Simulation summary

- CaFCl (P6₃/mmc): HSE06@PBE computed direct band gap 7.251 eV
- CrMoCN (P-6m2), neutral N interstitial (Nᵢ), periodic cell with 32 atoms: DFT-r2SCAN near-Fermi-level density of states (DOS, window half-width ≈ 0.4 eV) 0.446 states/eV per atom
- In₃Al₃Se₄Te₂, freestanding sheet: PBE0@PBE (remark: doubtful) electron affinity χ 3.19 eV
- LaFeSi (P4/nmm): revPBE near-Fermi-level density of states (DOS, window half-width ≈ 0.2 eV) 0.897 states/eV per atom
- TiNb₂CN₂ (I4mm): PW91 near-Fermi-level density of states (DOS, window half-width ≈ 0.4 eV) 0.406 states/eV per atom
- A15 Nb₃Ga: DFT-PBEsol mean atomic volume 16.8 Å³/atom [lab value: volume 17.21 Å³/atom (diffraction)]
- La₃LuO₆ (Cm): DFT-r2SCAN formation energy per atom -3.68 eV atom⁻¹
- Ge7Si5 (Cm): rSCAN (remark: doubtful: it includes the strain energy of another functional's geometry) formation energy per atom 0.03 eV atom⁻¹